Crystal; Symmetry; Case; Method; Remark; top zone-centre optical mode [cm^-1]; observed
Mn2CaSb2; P-3m1, no. 164; -; PET-OMat-S (machine-learned potential); without LO-TO splitting; 181; -
IrLi8O6; P63cm, no. 185; -; MACE-MPA-0 (machine-learned potential); without LO-TO splitting; 699; -
BeCd3S2Se2; Cmm2, no. 35; -; DFT (PBEsol); without LO-TO splitting; 479; -
L10 NiFe; P4/mmm; +3% uniaxial strain along [001], other dimensions held; EAM (force field); without LO-TO splitting; 270; -
TaSc3O7; C2221, no. 20; -; MACE-MPA-0 (machine-learned potential); without LO-TO splitting; 921; -
ordered Si0.5Ge0.5; P3m1, no. 156; -; GFN1-xTB (tight binding); without LO-TO splitting; 437; Si0.5Ge0.5 (diamond-type random alloy, Fd-3m): highest zone-centre phonon = 490 cm⁻¹ (film, 300 K, Raman scattering)
PtK2C2; P-3m1, no. 164; -; optB88-vdW; without LO-TO splitting; 1803; highest zone-centre phonon = 1840 cm⁻¹ (powder, Raman)
Sr4Cl5F3; P-43m, no. 215; -; PET-MAD-S 1.6 (machine-learned potential); without LO-TO splitting; 248; -
hafnium(IV) oxide; P-3m1, no. 164; strained +1.8% in shear between [11-20] and [0001]; PBE+D3(BJ); without LO-TO splitting; 556; unstrained HfO2 (P21/c): highest zone-centre phonon = 773 cm⁻¹ (Raman scattering)
Sn2Pb5Si; P3m1; -; PET-OMat-S (machine-learned potential); without LO-TO splitting; 252; -
barium boride; Pm-3m, no. 221; -; DFT (PBEsol); without LO-TO splitting; 1128; -
ordered AlAs0.5Sb0.5; R3m, no. 160; +2% axial strain in the [11-20] direction; DFT (r2SCAN); without LO-TO splitting; 359; -